First-principles data

Compound; Symmetry; Functional; Volume [Å³ per atom]; experiment
Ru₂RhAl₃; P4/mmm; DFT-PBEsol; 13.2; -
Re₂Al; I4/mmm; SOGGA; 14.0; -
FeCo5Ni12; Cmmm; DFT-PBEsol; 10.4; -
Pd₂Au₂AgCu₂; C2/m; EAM (force field); 14.9; -
Cs2CaZn2Se3S; Cm; DFT-r2SCAN; 29.1; -
Mg4Zn3NiO8; P3m1; rigid-ion Morse (force field); 11.9; -
YbNi₄P₂; P4₂/mnm; MACE-MPA-0 (machine-learned potential); 12.8; volume = 12.75 Å³/atom (diffraction)
AuAsS; Pca21; r2SCAN+D3(BJ); 21.8; -
Ta2CoIrGe2; Pmc21; DFT-PBEsol; 14.5; -
ScTi3As2; I4mm; DFT-PBEsol; 16.4; -
LaYS₂; R-3m; DFT-r2SCAN; 23.2; -
Co₁₂HfTiSi₈; P-6m2; PET-OMat-S (machine-learned potential); 11.8; -
Pb₂SnSSe₂; Imm2; DFT-HSE06; 27.8; -
BaSrCa₂Cu₂N₂; Amm2; r2SCAN+D3(BJ)-ATM; 22.1; -
Ca₅Ag; P4/mmm; DFT-PBEsol; 34.7; -
Zn₅S₂SeTe₂; R3m; DFT-PBEsol; 23.2; -
VW₂GeSi₅; I4mm; DFT-PBEsol; 13.3; -
LiScTe2; Pnnm; DFT-PBEsol; 24.6; -
Hg₃Zn₂Se₂Te₃; Cm; DFT-PBEsol; 29.2; -
AlSe; P6₃mc; PET-MAD-S 1.6+D3(BJ) (machine-learned potential); 24.9; -
PbHfO₃; P2₁/m; DFT-r2SCAN; 15.0; PbHfO3 (Pbam): volume = 14.10 Å³/atom (100 K, diffraction)
RbAgO₂; Cmcm; SCAN; 20.9; -
Ti₂Mo₃; R-3m; r2SCAN+SOC; 15.7; -
SnIr₂O₆; C2/m; r2SCAN+D3(BJ); 12.2; -